Simulation summary

Ga$_{5}$P$_{2}$As$_{3}$ (Imm2, orthorhombic) by PBEsol+D3 -> theoretical smallest direct gap 0.992 eV; vs experimental value: GaAs0.6P0.4 (alloy, F-43m): band gap = 1.91 eV (300 K)
full-Heusler TaFe$_{2}$Al (Fm$\bar{3}$m, cubic) by r2SCAN meta-GGA -> theoretical energy band gap 0.70 eV